Compound, Symmetry, Case, Method, Remark, Result, experiment
ordered W0.25Mo0.75O3, Pm, "+2.4% equibiaxial strain in (001), other strain components zero", rVV10, -, strain energy per atom 11.73 meV/atom; mean biaxial stress (tension positive) 5.537 GPa, -
ordered Zr0.5Ti0.5O2, C2/m, "(001) biaxial strain, ε = -1.5%", DFT (PBEsol), -, electron effective mass 0.75 m_e, -
Cu2 O1, Pn-3m, "+2% strain along the [110] axis, no transverse cell relaxation", DFT (PBEsol), -, mean distance to the closest neighbouring atom 1.852 Å; minimum first-shell coordination distance d_min of O 1.851 Å; maximum first-shell O–neighbour separation r_max 1.853 Å, -
Hg1 Ni1 Si4, P4/mmm, at p = 6 GPa, MACE-MPA-0 (machine-learned potential), -, V/N 16.0 Å³/atom, -
Mo1 N2 Ta1, P3m1, -, PET-OMat-S (machine-learned potential), -, Hill shear modulus 42.08 GPa; Young's modulus (Voigt–Reuss–Hill average) 119.3 GPa; single-crystal elastic constant C11 269.0 GPa; single-crystal elastic constant C12 189.6 GPa; single-crystal elastic constant C13 209.6 GPa; single-crystal elastic constant C33 522.2 GPa, -
MnB2, P6/mmm, -, DFT (PBEsol), not the ground state, density of states within about 0.2 eV of the Fermi energy 0.317 states/eV per atom; mean Fermi speed 4.927 10⁵ m/s; spin polarization near the Fermi level -2.06 %; maximum spin magnetic moment on a single atom 1.666 μB, "ordered moment = 2.6 μB (for Mn, by neutron diffraction)"
O3 Pb1 Zr1, I4/m, -, DFT (PBE), -, V/N 17.9 Å³/atom, "O3 Pb1 Zr1 (Pbam): volume = 14.25 Å³/atom (300 K, diffraction)"
Co2 Fe1 Tl1, Fm-3m, -, DFT (PBEsol), -, magnetic moment per atom 1.30 μ_B/atom, -
Co3 Pd3 Sb2, P4mm, -, DFT-LDA, -, V/N 13.7 Å³/atom, -
Cd1 Nb2 Ni2 O9, Cmc21, -, PBE+U, -, cell parameter a 23.90 Å; cell parameter along the b axis 5.396 Å; lattice parameter c 5.487 Å, -
Bi1 Na1 O6 Zr2, P4mm, -, DFT (PBE), doubtful, m_h* (harmonic average over directions) 1.905 m_e, -
Hf1 O9 Pb3 Ti2, Cmmm, at p = 8 GPa, DFT (PBEsol), -, m_h* (harmonic average over directions) 0.420 m_e, -
Sr3Pt2O7, C2/m, -, DFT (PBEsol), -, V/N 13.4 Å³/atom, -
Nb1 S2 Se2 V1, P3m1, at p = 1.5 GPa, r2SCAN+rVV10, -, magnetic moment per atom 0.16 μ_B/atom, -
Cr6 Ir1 N2 Ru1, P4/mmm, "(001) biaxial strain, ε = +1%", DFT (PBE), -, V/N 11.2 Å³/atom, -
Fe4 Hf1 Sc1, F-43m, -, PET-OMat-S (machine-learned potential), without LO-TO splitting, highest optical phonon frequency at Γ 342 1/cm, -
Al2 Ga1 N3, Cmc21, -, DFT (PBEsol), -, m_h* (harmonic average over directions) 0.670 m_e, -
Ga3 N2 P1, P3m1, -, DFT (PBEsol), -, ΔE_f -0.33 eV atom⁻¹, -
Mn1 N1 Ni3, P4/mmm, -, DFT-LDA, -, magnetic moment per atom 0.80 μ_B/atom, -
Al1 Cu2 Ga1 O4, P-31m, -, revPBE, -, electron effective mass 0.56 m_e, -
Cr3 Se4, -, 2D form, DFT-LDA, -, workfunction 5.14 eV, -
Ag1 Ga1 S1 Se1, P3m1, same cell size and shape as InGaSSe, PBE+D3(BJ), -, mean distance to the closest neighbouring atom 2.449 Å; average Ag-site bond length (4 nearest neighbors) 2.462 Å, -
Ge2 O6 Sn1, C222, -, mBJ, doubtful, m_h* (harmonic average over directions) 5.491 m_e, -
rhombohedral BaTiO3, R3m, -, PW91, -, V/N 13.5 Å³/atom, volume = 12.84 Å³/atom (diffraction)
Al3 Ga1 In2 N6, Cm, -, TPSS, -, calculated direct band gap 1.476 eV, -
BaBiO3, Pm-3m, -, RPBE, -, density of states within about 0.2 eV of the Fermi energy 0.183 states/eV per atom, -
Ag2Te, I4/mmm, -, r2SCAN+rVV10, -, calculated electronic band gap 0.00 eV, Ag2Te (P21/c): band gap = 0.06 eV
Nb1 S5 Ta1, Cm, -, DFT (PBEsol), doubtful: it includes the strain energy of another functional's geometry, ΔE_f -0.66 eV atom⁻¹, -
Li1 Nb1 S2, P-6m2, -, SevenNet-0 (machine-learned potential), -, Hill shear modulus 18.56 GPa; Young's modulus (Voigt–Reuss–Hill average) 50.67 GPa; max. Γ phonon freq. (computed cell) 376.8 1/cm; relative energy vs. P63/mmc ordering 290.6 meV/atom; ν (Hill average) 0.365; polycrystalline longitudinal sound velocity 4.535 km/s, -
Br4 Li1 Sb1, -, 2D form, HSE06 hybrid DFT, -, E_vac − E_CBM 4.33 eV, -
Al2 Ca1 O6 Ti1, R32, -, MACE-MPA-0 (machine-learned potential), -, wavenumber of the lowest-lying optical phonon at the Brillouin zone centre (negative if imaginary) -342.9 1/cm, -
Bi1 Sb1 Se1 Te2, -, 2D form, RPBE+D3, doubtful, VBM depth below vacuum 5.16 eV, -